- L12 PtNi₃, Ga_{Pt}, 1 in 8: r²SCAN substitution energy -0.60 eV
- monoclinic strontium cobalt tungstate: r²SCAN lattice constant a 5.605 Å, lattice constant b 5.593 Å, lattice constant c 9.680 Å; vs observed: a = 5.613 Å (2 K, neutron powder diffraction, on the paper's own axes)
- Ca₂Cu₂Ga(1 0 0) surface (space group Immm), 8.5 Å film: HSE06 work function 3.13 eV
- Pt₃Cu₄Sn (space group P1̄): HISS calculated band gap 0.00 eV
- PtPd₃Ni₄ (space group I4/mmm): EAM (force field) shear modulus (Hill average) 53.13 GPa, Young's modulus (Hill average) 144.3 GPa, elastic constant C11 214.5 GPa, elastic constant C12 141.3 GPa, elastic constant C13 154.1 GPa, elastic constant C33 201.6 GPa
- K₅AuCl₄(0 1 0) surface (space group C2/m), 6.7 Å film: optPBE-vdW ionization energy 4.90 eV
- Mo₇Cr (space group R3̄m), W_{Cr}, 1 in 4: r²SCAN substitution energy -0.58 eV
- ordered In₀.₈₇₅Ga₀.₁₂₅Se₀.₆₂₅S₀.₃₇₅ (space group Pm), two-dimensional (2D) nanosheet, 2 layers: HISS mean electron effective mass 0.20 m_e
- Mg₄Pd₃In (space group P4/mmm), Vac_{In} (q = 0), 32-atom cell: r²SCAN density of states within about 0.4 eV of the Fermi level 0.326 states/eV per atom
- KNa2GaH6 (space group Fm-3m): SG4 formation energy 0.11 eV/atom
- Mn2Al3Ga3 (space group C222): optB86b-vdW (remark: doubtful: it includes the strain energy of another functional's geometry) formation energy -0.11 eV/atom
- Zr₃NbC₂N₂(112̄0) surface (space group R3̄m), 8.1 Å film: vdW-DF work function 2.67 eV
- Ta₂Mo₄C₅ (space group P1): GGA-PBEsol formation energy -0.27 eV/atom
- NiAs-type PtSn (space group P6₃/mmc), Y_{Pt}, 1 in 16: r²SCAN (remark: doubtful) substitution energy 1.39 eV
- AuAsTe (space group P1̄), Asᵢ (q = 0), 30-atom cell, from the pure elements: GGA-PBEsol formation energy 0.88 eV
- LaAuS2 (space group Pc), neutral S vacancy (next to 2 Au), 32-atom cell: GGA-PBEsol calculated widest gap near the Fermi level 1.745 eV, calculated gap between filled and empty levels 1.745 eV